r2SCAN+rVV10, harmonic run on CdTe (Pa-3), element: Te finished: minimum optical phonon frequency at q = 0 (r2SCAN, imaginary given as negative) = 33 1/cm, r2SCAN maximum zone-center phonon frequency without the nonanalytic correction = 153 1/cm, minimum r2SCAN phonon frequency at cell-doubling zone-boundary points (negative if imaginary) = 28 1/cm, frequency of the most unstable phonon mode from r2SCAN (negative, or 0 if all modes are stable) = 0 1/cm, highest phonon frequency calculated with r2SCAN = 160 1/cm, r²SCAN mean phonon frequency = 99 1/cm; vs expt.: CdTe (F-43m): highest zone-centre phonon = 141 cm⁻¹ (Raman scattering)
r2SCAN, harmonic run on Dy₂Pt₂Pb (P4/mbm, #127) finished: minimum optical phonon frequency at q = 0 (r2SCAN, imaginary given as negative) = 48 1/cm, r2SCAN maximum zone-center phonon frequency without the nonanalytic correction = 137 1/cm, minimum r2SCAN phonon frequency at cell-doubling zone-boundary points (negative if imaginary) = 9 1/cm, frequency of the most unstable phonon mode from r2SCAN (negative, or 0 if all modes are stable) = 0 1/cm, highest phonon frequency calculated with r2SCAN = 145 1/cm, r²SCAN mean phonon frequency = 84 1/cm
harmonic phonons (r2SCAN+rVV10, with PBEsol+U's Born charges) run on AgCrP2S6 (P312) finished: minimum optical phonon frequency at q = 0 (r2SCAN, imaginary given as negative) = 59 1/cm, r2SCAN maximum zone-center phonon frequency without the nonanalytic correction = 576 1/cm, minimum r2SCAN phonon frequency at cell-doubling zone-boundary points (negative if imaginary) = 37 1/cm, frequency of the most unstable phonon mode from r2SCAN (negative, or 0 if all modes are stable) = 0 1/cm, highest phonon frequency calculated with r2SCAN = 595 1/cm, r²SCAN mean phonon frequency = 260 1/cm; vs expt.: AgCrP2S6 (P2/c): highest zone-centre phonon = 654.3 cm⁻¹ (300 K, Raman scattering)
r2SCAN, harmonic run on SrLu3AlSiO9 (P21/c) finished: minimum optical phonon frequency at q = 0 (r2SCAN, imaginary given as negative) = 52 1/cm, r2SCAN maximum zone-center phonon frequency without the nonanalytic correction = 1009 1/cm, minimum r2SCAN phonon frequency at cell-doubling zone-boundary points (negative if imaginary) = 41 1/cm, frequency of the most unstable phonon mode from r2SCAN (negative, or 0 if all modes are stable) = 0 1/cm, highest phonon frequency calculated with r2SCAN = 1024 1/cm, r²SCAN mean phonon frequency = 382 1/cm
r2SCAN, harmonic run on Hg₂In₃ (I4̄3d, #220) finished: minimum optical phonon frequency at q = 0 (r2SCAN, imaginary given as negative) = -13 1/cm, r2SCAN maximum zone-center phonon frequency without the nonanalytic correction = 122 1/cm, minimum r2SCAN phonon frequency at cell-doubling zone-boundary points (negative if imaginary) = -13 1/cm, highest phonon frequency calculated with r2SCAN = 123 1/cm